DFT results

B1 TaC, +2.4% uniaxial strain along [001]
functional: DFT-PBEsol
density of states N(E) averaged over approximately EF ± 0.2 eV: 0.319 states/eV per atom
average vF: 9.479 10⁵ m/s
polarization-averaged intraband plasma energy: 8.178 eV
Drude ħω_p (ab-plane component): 8.239 eV
free-carrier plasma energy in the c direction: 8.056 eV
directionally averaged resistivity–mean free path product: 7.075 10⁻¹⁶ Ω m²
experimental value: unstrained TaC (Fm-3m): plasma energy = 7.9 eV (fit to optical phase data)

antiperovskite Ca₃GeN
functional: DFT (r2SCAN)
cell volume per atom: 22 Å3/atom
experimental value: volume = 21.53 Å³/atom (diffraction)